According to r²SCANh, SrTiIrIn (F-43m) has a calculated band gap of 1.07 eV.

At the r²SCAN level, RbMgTlF4 (I4mm) (+1.2% biaxial strain in the (001) plane) shows a lowest optical phonon at the zone centre (negative if imaginary) of 49.96 cm⁻¹, a mean electronic relative permittivity of 2.600, a long-wavelength refractive index (mean over directions) of 1.613 and a birefringence (extraordinary less ordinary index) of -0.050.

According to HSE06+D3(BJ), C2H3AgClN (P2_1/m) (at 1.5 GPa) has a calculated smallest direct gap of 4.399 eV.

At the HSE06 level, wolframite-type NiMoO4 (+1% biaxial strain in the (010) plane) (remark: not the ground state) shows a net magnetic moment of 0.33 μB/atom.

According to MS1, Ca3NF3 (P2_1/m) (remark: doubtful: it includes the strain energy of another functional's geometry) has a formation energy of -2.83 eV/atom.

At the SCAN level, Heusler ZrPd2Al (Fm-3m) (+1% biaxial strain in the (001) plane) shows a density of states within about 0.2 eV of the Fermi level of 0.623 states/eV per atom, a mean Fermi velocity of 4.413 10⁵ m/s, an energy relative to the unstrained cell of 0.970 meV/atom and a mean in-plane stress, positive in tension of 1.233 GPa.

At the HSE06 level, ZnAl2SnN4 (I-42m) shows an elastic constant C13 of 145.9 GPa, an elastic constant C33 of 261.5 GPa, an elastic constant C44 of 140.0 GPa, a Poisson's ratio (Hill average) of 0.274, a longitudinal speed of sound in a polycrystal of 7.770 km/s and a transverse speed of sound in a polycrystal of 4.335 km/s.

According to optPBE-vdW, NbAs2 (C2/m) (+1.5% biaxial strain in the (001) plane, other dimensions held) (remark: without LO-TO splitting) has a highest zone-center phonon frequency of 262 cm-1. Experiment gives unstrained NbAs2 (monoclinic, C2/m) a highest zone-centre phonon of 300 cm⁻¹ (single crystal, 10 K, polarized Raman scattering).

According to PBEsol+D3(BJ), CaAg2Te2 (P-3m1) has a mean electron effective mass of 0.13 m_e.

At the LAK level, Zn4HgO5 (I4/m) shows a volume of 11.2 Å³/atom.

At the PET-OMat-S (machine-learned potential) level, Ta3Mo2 (I4/mmm) shows an elastic constant C44 of 40.98 GPa, a Poisson's ratio (Hill average) of 0.380, a longitudinal speed of sound in a polycrystal of 4.503 km/s, a transverse speed of sound in a polycrystal of 1.980 km/s and an elastic Debye temperature of 258.3 K.

According to HSE06+BSE, GaAl2N3 (I4/mmm) (-0.8% biaxial strain in the (001) plane) has a refractive index at 589 nm with excitons of 2.359. When GaAl2N3 (alloy, P63mc) is measured, the refractive index is 2.176 (film, in the basal plane, prism coupling at 632.8 nm).

At the r²SCAN level, Zn3Cd2HgTe6 (P3m1) shows a hole mass (harmonic mean over directions) of 0.208 m_e.

According to HSE06, Sr2TeH2 (I4/mmm) (on the lattice of Ca2TeH2) has a calculated smallest direct gap of 2.523 eV.

At the r²SCAN level, face-centered cubic Ag (+3% biaxial strain in the (111) plane) shows a resistivity from phonons at 300 K (in the basal plane) of 2.124 μΩ cm, a resistivity from phonons at 300 K (along c) of 1.935 μΩ cm, an electron-phonon coupling constant λ of 0.162 and an electrons' mean free path at 300 K of 43.62 nm. Experiment gives unstrained Ag (Fm-3m) a resistivity of 1.59 μΩ cm (bulk) and an electron–phonon coupling constant of 0.11 (tunnelling). Experiment gives unstrained Ag (fcc, Fm-3m) a resistivity of 1.62 μΩ cm (293 K).

At the HSE06 level, Ca2SnSb2 (Immm) shows a formation energy of -0.73 eV/atom.

At the WC level, Ir7Cu (Fm-3m) (on the lattice of Pt7Cu) (remark: doubtful) shows a density of states within about 0.2 eV of the Fermi level of 1.465 states/eV per atom.

According to PET-OMAD-S (machine-learned potential), BaSr3Cl4Br4 (I4mm) has a transverse speed of sound in a polycrystal of 1.759 km/s and an elastic Debye temperature of 187.1 K.

According to PBEsol, TaNbN2 (P-6) has an elastic constant C33 of 685.2 GPa, an elastic constant C44 of 194.8 GPa, a Poisson's ratio (Hill average) of 0.256, a longitudinal speed of sound in a polycrystal of 7.140 km/s, a transverse speed of sound in a polycrystal of 4.089 km/s and an elastic Debye temperature of 604.1 K.

At the r²SCAN level, BaSrPtSi (R3m) (remark: doubtful: two programs disagree under PBEsol) shows a Drude plasma energy (along c) of 0.844 eV and a resistivity times mean free path, ρλ (along c) of 172.1 10⁻¹⁶ Ω m².

According to LAK, SnVSe2Te2 (P3m1) has a net magnetic moment of 0.17 μB/atom.

At the r²SCAN level, AlB6N4P3 (R3m) (+1.5% biaxial strain in the (0001) plane) shows a strain normal to the (0001) plane of -0.358 %.

At the GW (G0W0 from PBEsol) level, Sr2Ta2O7 (Cmcm) (+2.25% shear strain between [100] and [001]) shows a calculated band gap of 4.64 eV. In the lab, unstrained Sr2Ta2O7 (Cmcm) shows a band gap of 4.5 eV.

According to HSE06, AgCuZnPbSe4 (I-4) has a volume of 25.7 Å³/atom.

According to HSE06, γ-H2CdO2 (+1% biaxial strain in the (001) plane) has a calculated band gap of 3.43 eV. Experimentally, H2CdO2 (P-3m1) has a band gap of 4.45 eV (nanostructure, 40 nm, optical absorption).

According to PBEsol, NbTi2AlB (P4/mmm) has a lowest optical phonon at the zone centre (negative if imaginary) of 164.9 cm⁻¹.

At the AM05+U level, Ba2BiSb2 (Immm) shows a density of states within about 0.2 eV of the Fermi level of 0.437 states/eV per atom.

At the PBEsol level, SrCdAgSn2 (I-4m2) shows a formation energy of -0.39 eV/atom.

At the PBEsol level, BaCaPdCd (R3m) shows an elastic constant C13 of 16.38 GPa, an elastic constant C33 of 28.16 GPa, an elastic constant C44 of 12.72 GPa, a Poisson's ratio (Hill average) of 0.398, a longitudinal speed of sound in a polycrystal of 2.547 km/s and a transverse speed of sound in a polycrystal of 1.049 km/s.

At the PET-OMat-S (machine-learned potential) level, In2GaAs3 (I-4m2) shows a mean lattice thermal conductivity at 300 K of 13.34 W/(m K), a lattice thermal conductivity across the c axis at 300 K of 14.42 W/(m K), a lattice thermal conductivity along the c axis at 300 K of 11.19 W/(m K) and a mean lattice thermal conductivity at 300 K with a single isotope of each element of 13.38 W/(m K).

At the HSE06 level, AlAuOSe (Cmme) shows a formation energy of -0.95 eV/atom.

At the PBEsol level, B3P2Sb (P3m1) (remark: without LO-TO splitting) shows a highest zone-center phonon frequency of 794 cm-1.